DFT results

- rhombohedral C2Mo3P (R32), neutral Mo vacancy, 24 atoms/cell: GGA-PBE average nearest-neighbor outward relaxation at the defect site 0.043 angstrom, largest displacement of a host atom 0.219 angstrom
- monoclinic O4SiSn (P21), F atom occupying an O lattice site (site 3 of 8), on 1 of 16 sublattice sites: GGA-PBEsol (remark: doubtful) total spin magnetic moment of the cell 0.113 μB, max. atomic spin moment ms 0.009 μB
- triclinic AlInO3 (P1), neutral In on the Al site (6-fold site), 30-site supercell, all Δμ = 0 relative to the elemental phases: r²SCAN defect formation energy 3.59 eV
- orthorhombic La4N2S3(100) slab (Pnnm), 13.6 Å thick: r2SCAN+D3(BJ) conduction band minimum below the vacuum level 2.29 eV
- tetragonal CoRuSi2(110) slab (P4/mmm), 8.1 Å thick: WC electronic DOS in a window of about ±0.2 eV centered on the Fermi energy 0.393 states/eV per atom
- Fe2SSe, sheet: WC WF 4.86 eV
- γ-copper(I) chloride(110) slab, 5.8 Å thick: PET-MAD-S 1.6+D3(BJ) (machine-learned potential) (remark: doubtful: the cells may differ in a second way, such as a distortion that only some of them made, so their differences needn't come from the stated change) surface energy γ 0.16 J/m²
- spinel CdSe4Y2: DFT-LDA (remark: doubtful: it includes the strain energy of another functional's geometry) formation energy per atom -1.49 eV per atom
- trigonal AlN2Sc (P3m1), neutral Al self-interstitial, 48 atoms/cell: GGA-PBE total spin magnetic moment of the cell 0.995 μB, max. atomic spin moment ms 0.126 μB
- trigonal As2In3P (P3m1), neutral In vacancy (next to 1 As and 3 P), 24 atoms/cell: GGA-PBE average nearest-neighbor outward relaxation at the defect site -0.184 angstrom, largest displacement of a host atom 0.371 angstrom
- orthorhombic BrMnP(100) slab (Pca21), 11.7 Å thick: DFT-LDA (remark: not the ground state) magnetization M 0.82 μB/atom
- orthorhombic manganese phosphide (Pnma), neutral P on the Mn site, P-rich environment, 32 atoms per supercell: GGA-PBEsol defect formation energy 1.48 eV
- alpha-lanthanum dicarbide(110) slab, 14.0 Å thick: DFT-LDA electronic DOS in a window of about ±0.2 eV centered on the Fermi energy 0.281 states/eV per atom
- NaZnSb (P4/nmm): GGA-PBEsol unit-cell edge length a 4.396 angstrom, c-axis length 7.399 angstrom, density 4.880 g/cm^3, mean nearest-neighbour (NN) spacing 2.903 angstrom, shortest interatomic distance 2.748 angstrom; vs expt.: a = 4.44, c = 7.49 Å (diffraction)
- In2GaAlN4 (P3m1), (11-20) surface, 5.1 Å film: HSE06@PBE calculated band gap 1.57 eV
- rhombohedral In2SeTe (R3m), free-standing 2D crystal, number of layers: 2: revPBE+D3 (remark: doubtful) conduction band minimum below the vacuum level 3.92 eV
- MnAu2Al (Fm-3m), neutral Au vacancy, 32-atom cell, from the pure elements: GGA-PBE defect formation energy 0.94 eV
- Na2PdAs2 (Cmcm): GGA-PBE (remark: without LO-TO splitting) highest Γ-point phonon frequency 274 cm⁻¹
- rorisite (CaFCl) (P4/nmm), Sr substituting for Ca, 1 in 8: r²SCAN unit-cell edge length a 3.909 angstrom, c-axis length 6.880 angstrom, mean dopant–neighbour distance over the 4 closest atoms 2.482 angstrom, relative change in volume per atom 2.117 %
- orthorhombic MgSeTe2Zn2 (Imm2): HSE06@PBE calculated band gap 2.08 eV
- SnTi2O6 (C2), neutral Li interstitial, 36-atom cell: HSE calculated width of the largest electronic gap close to EF 3.605 eV, calculated electronic gap between occupied and empty levels 1.246 eV, total spin magnetic moment of the cell 1 μB, max. atomic spin moment ms 0.106 μB
- C54 TiGe2 (Fddd), (100) surface, 7.5 Å film: PBE+rVV10L (remark: doubtful: it includes the strain energy of another functional's geometry) surface energy γ 1.78 J/m²
- alpha-quartz silica(0001) slab, 9.1 Å thick: LAK valence band maximum below the vacuum level 8.72 eV; vs expt.: SiO2 (amorphous): ionisation energy = 9.4 eV
- sphalerite-type cadmium selenide: PET-MAD-S 1.6 (machine-learned potential) formation energy per atom -0.76 eV per atom; vs expt.: CdSe (P63mc): formation enthalpy = -32.6 kcal/mol (300 K)